We ran DFT-r2SCAN on Ti2WB2C2 [P-6m2] and found that its volume is 9.5 Å³/atom. We ran HSE06 with independent particles on CrNbVO6 [P312] (wavelength: 193) and found that its absorption coefficient at 193 nm on HSE06's bands is 87.20 per μm and its electronic permittivity by independent particles on HSE06's bands is 5.87. We ran DFT-r2SCAN on Ti2ON [R-3m] and found that its shear modulus is 138 GPa and its Young's modulus is 350 GPa. When Na2B14P2O4N15H3 [P-1] is calculated with r2SCAN+rVV10, the formation energy is -1.43 eV/atom. When VH2 [I4/mmm] is calculated with DFT-r2SCAN, the volume is 6.7 Å³/atom. In the lab, VH2 (Fm-3m) shows a volume of 6.49 Å³/atom (diffraction). We ran DFT-HSE06 on BeGa2GeN4 [Pmn21] and found that its volume is 10.2 Å³/atom. When Na2SO3(11-22) surface [P-3] is calculated with r2SCAN+rVV10 (remark: perhaps lowered by a distortion), the surface energy is 0.58 J/m2. When tungstenite (WS2) [P63/mmc] is calculated with DFT-HSE06, the computed least direct gap is 2.30 eV. Experiment gives WS2 (P63/mmc) a smallest direct gap of 1.97 eV (spectroscopic ellipsometry).